{"formula": "Gd3YMo6O24", "sg": "P1, No. 1", "xc": "HSE06", "calculated band gap including spin-orbit coupling [eV]": 4.68}
{"formula": "PbZn15O16", "sg": "Cm, No. 8", "xc": "B3LYP", "calculated band gap including spin-orbit coupling [eV]": 2.64, "density [g/cm^3]": 5.89, "E_hull (compound itself excluded from the hull) [meV per atom]": 39}
{"formula": "Zn16TaNb7N24", "sg": "Pm", "xc": "r2SCANh", "calculated band gap including spin-orbit coupling [eV]": 3.07, "density [g/cm^3]": 6.12, "E_hull (compound itself excluded from the hull) [meV per atom]": 0}
{"formula": "CaHg15Be16Te32", "sg": "I-4", "xc": "HSEsol", "calculated band gap including spin-orbit coupling [eV]": 1.61, "density [g/cm^3]": 6.91, "E_hull (compound itself excluded from the hull) [meV per atom]": 33}
{"formula": "Mg8Zn7GeSi16As32", "sg": "I-4, No. 82", "xc": "HSEsol", "calculated band gap including spin-orbit coupling [eV]": 0.39, "density [g/cm^3]": 4.17, "E_hull (compound itself excluded from the hull) [meV per atom]": 38}
{"formula": "Mg24Zn8Te31Se", "sg": "R3m", "xc": "HSEsol", "calculated band gap including spin-orbit coupling [eV]": 2.40, "density [g/cm^3]": 4.22, "E_hull (compound itself excluded from the hull) [meV per atom]": 18}
{"formula": "ordered CaZr0.125Ti1.875O5", "sg": "Cm, No. 8", "xc": "r2SCANh", "calculated band gap including spin-orbit coupling [eV]": 4.39, "density [g/cm^3]": 3.58, "E_hull (compound itself excluded from the hull) [meV per atom]": 41}
{"formula": "ordered BiTa0.0625Nb0.9375O4", "sg": "P1, No. 1", "xc": "HSE06", "calculated band gap including spin-orbit coupling [eV]": 3.59}
{"formula": "Ag8Mg16Ga7SbTe32", "sg": "I-42m", "xc": "HSEsol", "calculated band gap including spin-orbit coupling [eV]": 1.31, "density [g/cm^3]": 4.86, "E_hull (compound itself excluded from the hull) [meV per atom]": 27}
{"formula": "Ga8Al7BiAs8P8", "sg": "P1, No. 1", "xc": "r2SCANh", "calculated band gap including spin-orbit coupling [eV]": 0.89, "density [g/cm^3]": 4.23, "E_hull (compound itself excluded from the hull) [meV per atom]": 93}
{"formula": "Sr12Lu23BiO48", "sg": "Cm", "xc": "HSE06", "calculated band gap including spin-orbit coupling [eV]": 3.87}
{"formula": "ordered SrZr0.2Ti0.8O3", "sg": "R-3m, No. 166", "xc": "HSE06", "calculated band gap including spin-orbit coupling [eV]": 3.51, "lab value": "SrZr0.2Ti0.8O3 (alloy, Pm-3m): band gap = 3.19 eV (nanostructure, UV-visible absorption onset)"}
{"formula": "Rb8Na16NbSb7Se32", "sg": "I-42m, No. 121", "xc": "HSEsol", "calculated band gap including spin-orbit coupling [eV]": 2.53, "density [g/cm^3]": 3.75, "E_hull (compound itself excluded from the hull) [meV per atom]": 3}
{"formula": "TlAg7Cd16Ga8S32", "sg": "Cm, No. 8", "xc": "r2SCANh", "calculated band gap including spin-orbit coupling [eV]": 1.81, "density [g/cm^3]": 4.75, "E_hull (compound itself excluded from the hull) [meV per atom]": 14}
{"formula": "Y18Cu6TiSi5S42", "sg": "R3, No. 146", "xc": "HSEsol", "calculated band gap including spin-orbit coupling [eV]": 2.50, "density [g/cm^3]": 4.17, "E_hull (compound itself excluded from the hull) [meV per atom]": 7}
{"formula": "Mg4Cd11BeTe16", "sg": "I-42m", "xc": "HSEsol", "calculated band gap including spin-orbit coupling [eV]": 1.71, "density [g/cm^3]": 5.33, "E_hull (compound itself excluded from the hull) [meV per atom]": 11}